Q: What does r2SCAN give for wolframite-type MgMoO4 [P2/c] (-3.6% biaxial strain in the (001) plane) (remark: without LO-TO splitting)?
A: The ω_max(Γ) is 937 1/cm.

Q: What does r2SCAN give for LuCuGa [P6₃/mmc]?
A: The DOS near EF (about ±0.2 eV) is 0.451 states/eV per atom.

Q: What does OFR2 give for SrPb2Bi [P4/mmm] (+0.8% biaxial strain in the (110) plane)?
A: The mean magnitude of the group velocity on the Fermi surface is 6.217 10⁵ m/s, the ΔE vs. the undeformed cell is 1.167 meV atom⁻¹ and the average of the two in-plane principal stresses (tension taken as positive) is 0.660 GPa.

Q: What does PBEsol give for BaBi₂B₂O₇ [R32]?
A: The CBM effective mass is 0.58 m_e.

Q: What does PBEsol give for ordered AlP₀.₅As₀.₂₅Sb₀.₂₅ [R3m] ((0001) biaxial strain, ε = -1.5%)?
A: The ΔE vs. the undeformed cell is 5.172 meV atom⁻¹ and the average of the two in-plane principal stresses (tension taken as positive) is -2.366 GPa.

Q: What does PBEsol give for CuBO₂ [I4̄2d]?
A: The lowest ω_opt(Γ) (< 0 if imaginary) is 104.3 1/cm.

Q: What does PET-OMAD-S (machine-learned potential) give for HgPbS₂ [P4̄m2]?
A: The ω_max(Γ) of the simulation cell is 257.5 1/cm.

Q: What does mBEEF give for V₂RhC [R3̄m]?
A: The DOS near EF (about ±0.2 eV) is 0.752 states/eV per atom and the mean magnitude of the group velocity on the Fermi surface is 3.436 10⁵ m/s.

When GeSe (gamma, hexagonal layered, P63mc) is measured, the highest zone-centre phonon is 269 cm⁻¹ (Raman spectroscopy).
Task: estimate the r²SCAN+rVV10 result for GeSe [R-3m] (remark: without LO-TO splitting).
Answer: ω_max(Γ) 258 1/cm

Task: estimate the HSE06+D3(BJ) result for La₃YTeSe₃At₄ [Cm].
Answer: heat of formation -1.92 eV/atom

Q: What does LDA give for MgAg₂SiSe₄ [I4̄2m]?
A: The calculated bandgap is 0.59 eV.

In experiments on unstrained GdTaO4 (C2/c), the saturation moment per atom is 1.147 μB (powder, saturating magnetisation at 2 K and 9 T).
Task: estimate the HSE06 result for M'-GdTaO₄ ((001) biaxial strain, ε = +2%).
Answer: net spin moment 1.17 Bohr magnetons per atom

Task: estimate the LDA result for Ba2Mg3Ge [R-3m].
Answer: mean atomic volume 27.9 Å³/atom

Q: What does MACE-MPA-0+D3(BJ) (machine-learned potential) give for ordered HfS₁.₅Se₀.₅ [P3̄m1] (remark: without LO-TO splitting)?
A: The ω_max(Γ) is 326 1/cm.

Q: What does SevenNet-0 (machine-learned potential) give for ordered MgScMo₀.₅W₀.₅O₄ [C2/m] (remark: not the ground state; doubtful: it relaxed to a cell whose proportions differ from the given one's by over 8%)?
A: The mean atomic volume is 12.4 Å³/atom.

Task: estimate the SCAN+rVV10 result for ordered In₀.₅Ga₀.₅Se₀.₅Te₀.₅ [P1].
Answer: mean atomic volume 29.3 Å³/atom

Task: estimate the r2SCAN result for ordered K₀.₅Rb₀.₅AlS₂ [Pm].
Answer: calculated smallest direct gap 3.909 eV

Task: estimate the rVV10 result for ordered TiI₀.₅Cl₀.₅Br₂ [Pm].
Answer: B0 17 GPa

Task: estimate the HSE06+D3(BJ) result for TiSnPtSe6 [P3m1] (+3.6% biaxial strain in the (0001) plane, other dimensions held).
Answer: ΔE vs. the undeformed cell 30.68 meV atom⁻¹ and average of the two in-plane principal stresses (tension taken as positive) 5.854 GPa

Q: What does HSE06 give for AuAgZnIn [F-43m]?
A: The mean atomic volume is 17.9 Å³/atom.

Task: estimate the CAM-B3LYP result for ordered In₀.₅Ga₀.₅As₀.₅Sb₀.₅ [Pmm2] (uniaxial strain ε = -4.5% along [100]) (remark: doubtful: the step to a band edge, which was taken from another method's bands, may not hold here).
Answer: calculated smallest direct gap 2.538 eV

Task: estimate the HSE06 result for ordered WNbGe₀.₅Si₃.₅ [P4mm].
Answer: calculated bandgap 0.00 eV

Q: What does PET-OMat-S (machine-learned potential) give for trirutile-type MgBi₂O₆ ((001) biaxial strain, ε = -0.5%)?
A: The mean atomic volume is 13.3 Å³/atom.

Q: What does rVV10 give for PtTiNb2S8 [P3m1] (-1.2% biaxial strain in the (0001) plane)?
A: The calculated bandgap is 0.00 eV.